According to r2SCAN+rVV10, monoclinic barium silver hafnium selenide (Ba<sub>2</sub>Ag<sub>2</sub>HfSe<sub>5</sub>) [C2/m] has a density of 6.70 g/cc, an energy above the convex hull of competing phases of 31 meV/atom and an energy of cohesion of 4.56 eV atom⁻¹. At the DFT-HSE06 level, monoclinic ordered PbZr<sub>0.6</sub>Ti<sub>0.4</sub>O<sub>3</sub> [Cm] shows a theoretical E<sub>g</sub> of 3.88 eV. According to r2SCAN, against HSE06's band edges, Sb<sub>Mo</sub> in monoclinic ordered Ba<sub>1.75</sub>Sr<sub>1.25</sub>MoN<sub>4</sub> [P2<sub>1</sub>] has a donor ionization energy ΔE<sub>D</sub> from the conduction band edge of 1.71 eV, an acceptor transition level relative to the valence band maximum of 1.36 eV and a deepest defect transition level, from the nearer of the VBM and CBM of 1.36 eV. At the r2SCAN, without spin-orbit coupling, over all directions level, orthorhombic strontium neodymium copper sulfide (SrNdCuS<sub>3</sub>) [Pnma] shows an effective mass of electrons of 0.65 mₑ. At the r2SCAN+U ΔSCF, scaled to measurement level, orthorhombic strontium aluminum sulfide (SrAl<sub>2</sub>S<sub>4</sub>) [Cccm] shows a predicted lowest Ce³⁺ 4f → 5d excitation energy of 3.20 eV. According to DFT-HSE06, Na2UTe2O10 [C2/m] has a theoretical minimum direct band gap of 4.07 eV. At the r2SCAN+U, Reuss's bound at 300 K level, tetragonal magnesium iron fluoride (Mg<sub>2</sub>FeF<sub>6</sub>) [P4<sub>2</sub>/mnm] shows a r2SCAN+U Reuss bulk modulus B<sub>R</sub> at 300 K of 101.6 GPa. According to r2SCAN+rVV10, the (010) surface plane of orthorhombic yttrium aluminum telluride (Y<sub>2</sub>AlTe) [Cmcm] has a surface energy γ of 0.46 J m⁻². According to r2SCAN+rVV10, the (211) surface plane of tetragonal zinc indium tin antimonide (ZnIn<sub>2</sub>SnSb<sub>4</sub>) [I-42m] has a surface energy γ of 0.62 J m⁻². At the DFT-r2SCAN level, orthorhombic CsBe<sub>4</sub>(BO<sub>3</sub>)<sub>3</sub> [Pnma] shows a mean atomic volume of 10.7 A^3/atom. At the DFT-r2SCAN level, tetragonal UMn<sub>4</sub>Al<sub>8</sub> intermetallic [I4/mmm] shows a mean atomic volume of 15.6 A^3/atom. Experiment gives it a volume of 15.17 Å³/atom (diffraction). According to DFT-r2SCAN, orthorhombic Mg<sub>2</sub>HfIr<sub>3</sub> intermetallic [Cmmm] has a bulk modulus of 181 GPa. According to OFR2, rhombohedral Zr<sub>4</sub>C<sub>3</sub>N [R-3m] has a formation enthalpy of -1.30 eV atom⁻¹. According to RPBE, hexagonal SrMg<sub>5</sub> intermetallic [P6<sub>3</sub>/mmc] has a RPBE ΔE<sub>ads</sub>(*H) of -0.52 eV, a RPBE ΔE<sub>ads</sub>(*O) of -2.25 eV and a DFT-RPBE ΔΔE_ads(H − O) of 1.72 eV. According to derived from HSE06, and from the study of doping limits (r2SCAN+rVV10, against HSE06's band edges), HfGeSe3 [Pnma] has an energy difference between the n-type and p-type doping limits of 1.28 eV. According to DFT-r2SCAN, orthorhombic TiPt<sub>2</sub> intermetallic [Immm] has an elastic shear modulus of 82 GPa and an elastic modulus (E) of 220 GPa. According to DFT-r2SCAN, orthorhombic nickel zinc silicide (Ni<sub>5</sub>Zn<sub>2</sub>Si) [Cmmm] has a net spin moment of 0.00 μB per atom. According to DFT-r2SCAN, tetragonal V<sub>2</sub>Ga<sub>5</sub> intermetallic [P4/mbm] has a maximum on-site magnetic moment of 1.74 μ_B, a magnetization of 0.00 T, a magnitude of the spin polarisation of the Fermi-level density of states of 0.00 % and a FM stabilisation energy against the most favourable competing order of -125 meV per magnetic atom. According to DFT-r2SCAN, triclinic Ba<sub>8</sub>Sr<sub>7</sub>RuO<sub>2</sub>(O<sub>2</sub>)<sub>15</sub> [P1] has an elastic shear modulus of 27 GPa and an elastic modulus (E) of 71 GPa. At the DFT-r2SCAN level, monoclinic Y<sub>4</sub>Fe<sub>3</sub>Al<sub>16</sub> intermetallic [Pm] shows a bulk modulus of 86 GPa. At the DFT-r2SCAN level, MnFe4Al3 [P4/mmm] (remark: the magnetic order is undecided) shows a maximum on-site magnetic moment of 3.56 μ_B, a magnetization of 0.44 T, a magnitude of the spin polarisation of the Fermi-level density of states of 19 % and a FM stabilisation energy against the most favourable competing order of -61 meV per magnetic atom. At the G0W0 with spin-orbit coupling level, monoclinic ordered MgSnSb<sub>0.5</sub>P<sub>1.5</sub> [C2] shows a theoretical E<sub>g</sub> of 1.67 eV. At the r2SCAN+rVV10 level, neutral V<sub>Hg</sub> in tetragonal mercury beryllium selenide (HgBeSe<sub>2</sub>) [P-4m2] (under mercury-rich conditions) shows a defect formation energy of 1.45 eV. According to DFT-r2SCAN, neutral V<sub>O</sub> in triclinic bismuth tantalum oxide (Bi<sub>4</sub>Ta<sub>2</sub>O<sub>11</sub>) [P-1] (under oxygen-rich conditions) has a defect formation energy of 3.32 eV. At the DFT-HSE06 level, monoclinic Li<sub>3</sub>Zn<sub>2</sub>SbO<sub>6</sub> [C2/m] shows a theoretical minimum direct band gap of 4.78 eV, a density of 5.31 g/cc and an energy above the convex hull of competing phases of 22 meV/atom. According to r2SCAN+U, a neutral O vacancy in MgAl2O4 spinel [Fd-3m] has a total magnetic moment change ΔM upon vacancy formation of 0.00 μ_B. According to r2SCAN+U, monoclinic Ca<sub>2</sub>FeTeO<sub>6</sub> [P2<sub>1</sub>/c] has a density of 4.99 g/cc and an energy above the convex hull of competing phases of 31 meV/atom. At the r2SCAN+U level, cubic zinc cobalt aluminum oxide (ZnCoAl<sub>4</sub>O<sub>8</sub>) [F-43m] shows a formation enthalpy of -2.91 eV atom⁻¹. At the r2SCAN+rVV10 level, the (100) surface plane of triclinic barium gallium oxide (Ba<sub>3</sub>Ga<sub>4</sub>O<sub>9</sub>) [P-1] shows an electron affinity at the semilocal level of 1.45 eV and a semilocal IP of 5.05 eV. According to DFT-r2SCAN, tetragonal ZrNi<sub>2</sub>ZnAl<sub>4</sub> intermetallic [I4/mmm] has an elastic shear modulus of 87 GPa and an elastic modulus (E) of 214 GPa. According to rev-vdW-DF2, cubic WS<sub>7</sub>F<sub>48</sub> [Im-3m] has a density of 2.58 g/cc and an energy above the convex hull of competing phases of 10 meV/atom. According to r2SCAN+U, orthorhombic scandium molybdenum oxide (ScMoO<sub>4</sub>) [Pbcn] has a density of 4.92 g/cc and an energy above the convex hull of competing phases of 37 meV/atom.